Calculations on ordered Ge₀.₅Si₀.₅O₂ in No. 216 (5 GPa) with PET-OMat-S (machine-learned potential) yield a V/N of 18.5 Å³/atom.

With PBE, we obtain for PbCdSeTe in No. 160 (6 GPa) a V/N of 26.5 Å³/atom.

With PBEsol, we obtain for ordered Mn₂In₀.₅Al₀.₅B₂ in No. 65 (FM ordering) a V/N of 9.6 Å³/atom.

With PET-OMAD-S+D3(BJ) (machine-learned potential), we obtain for beta-Sb₂Te₃ a V/N of 28.4 Å³/atom. Measurements on Sb2Te3 (R-3m) find a volume of 31.24 Å³/atom (diffraction).

Calculations on Bi₂O₂Se in No. 139 (+4.5% axial strain in the [001] direction) with MS2 yield a V/N of 18.7 Å³/atom. When unstrained Bi2O2Se (I4/mmm) is measured, the volume is 18.49 Å³/atom (diffraction).

Calculations on the strontium chromium platinum oxide Sr₆Cr₅PtO₁₈ in No. 156 with PBE+U yield a V/N of 12.4 Å³/atom.

With PBEsol, we obtain for YScGaN3 in P3m1 (+2% uniaxial strain along [11-20]) a V/N of 11.7 Å³/atom.

Calculations on half-Heusler TiNiSn (+0.75% biaxial strain parallel to (001)) with PBE yield a V/N of 17.7 Å³/atom. Measurements on unstrained TiNiSn (F-43m) find a volume of 17.44 Å³/atom (diffraction).

Calculations on the holmium samarium cobalt phosphide HoSmCo₄P₄ in No. 123 with PBE yield a V/N of 14.0 Å³/atom.

Calculations on ReSSe in No. 164 with LDA yield a V/N of 17.5 Å³/atom.

With PBE, we obtain for Ge3Si in R3m a V/N of 23.0 Å³/atom.

Calculations on cubic LuH₂ (+1.5% biaxial strain parallel to (110)) with PBEsol yield a V/N of 10.4 Å³/atom. Experimentally, unstrained LuH2 (Fm-3m) has a volume of 10.62 Å³/atom (diffraction).

With PET-OMat-S (machine-learned potential), we obtain for the Ru-Cu-Al compound RuCuAl₂ in No. 123 a V/N of 13.4 Å³/atom.

With r2SCAN, we obtain for the tantalum tungsten carbide TaWC₂ in No. 123 (+1.2% biaxial strain parallel to (001)) a V/N of 11.0 Å³/atom.

Calculations on alpha-SnSe (+1% axial strain in the [100] direction) with rev-vdW-DF2 yield a V/N of 27.4 Å³/atom. Experimentally, unstrained SnSe (Fm-3m) has a volume of 27.27 Å³/atom (diffraction).

With PBEsol, we obtain for FeB-type HfSi in Pnma (-1% uniaxial strain along [100]) a V/N of 16.6 Å³/atom. Experiment gives unstrained HfSi (Pnma) a volume of 16.97 Å³/atom (diffraction).

With PBE, we obtain for LiLaHfZrO₆ in No. 82 a V/N of 13.4 Å³/atom.

With rev-vdW-DF2, we obtain for the tungsten tin selenide WSnSe₄ in No. 31 (4 GPa) a V/N of 22.4 Å³/atom.

With PBE, we obtain for the indium gold antimonide In₂AuSb₃ in No. 164 a V/N of 27.6 Å³/atom.

With PET-MAD-S 1.6 (machine-learned potential), we obtain for ordered CdTe₀.₅Se₀.₅ in No. 8 (-1.5% axial strain in the [010] direction) a V/N of 31.8 Å³/atom.

Calculations on the magnesium copper oxide Mg₅CuO₆ in No. 8 with SevenNet-0 (machine-learned potential) yield a V/N of 11.4 Å³/atom.

With r2SCAN, we obtain for Pb₇S₆Se in No. 12 (-1% axial strain in the [001] direction) a V/N of 27.0 Å³/atom.

Calculations on antiperovskite Mn3GaC in Pm-3m (spins ferromagnetic) with PBE yield a V/N of 11.1 Å³/atom. Experiment gives Mn3GaC (Pm-3m) a volume of 11.83 Å³/atom (diffraction).

With PET-MAD-S 1.6 (machine-learned potential), we obtain for the palladium niobium selenide Pd₃Nb₂Se₈ in No. 55 (+2% biaxial strain parallel to (001)) a V/N of 24.6 Å³/atom.

With PBEsol+D3, we obtain for ordered Mg₀.₅Zn₀.₅O in No. 156 a V/N of 11.8 Å³/atom.

With PET-MAD-S 1.6+D3(BJ) (machine-learned potential), we obtain for the gallium yttrium phosphide GaYP₂ in No. 156 a V/N of 25.3 Å³/atom.

Calculations on the Ti-Ni-Cu compound TiNiCu in No. 107 with PET-OMat-S (machine-learned potential) yield a V/N of 12.9 Å³/atom.

With PBEsol, we obtain for Sn₂Si₄C₅Ge in No. 6 (-2.4% axial strain in the [100] direction) a V/N of 13.1 Å³/atom.

Calculations on BiAlO3 in P4mm with rev-vdW-DF2 yield a V/N of 11.9 Å³/atom.

With PBEsol, we obtain for the indium gallium nitride InGa₅N₆ in No. 8 (+3% axial strain in the [100] direction) a V/N of 12.2 Å³/atom.

With PBEsol, we obtain for the barium yttrium indium selenide Ba₂YInSe₅ in No. 36 a V/N of 28.9 Å³/atom. When it is measured, the volume is 29.37 Å³/atom (153 K, diffraction).

Calculations on Sn₃PbGe₄Si₄ in No. 8 (-1% axial strain in the [010] direction) with PBEsol yield a V/N of 25.6 Å³/atom.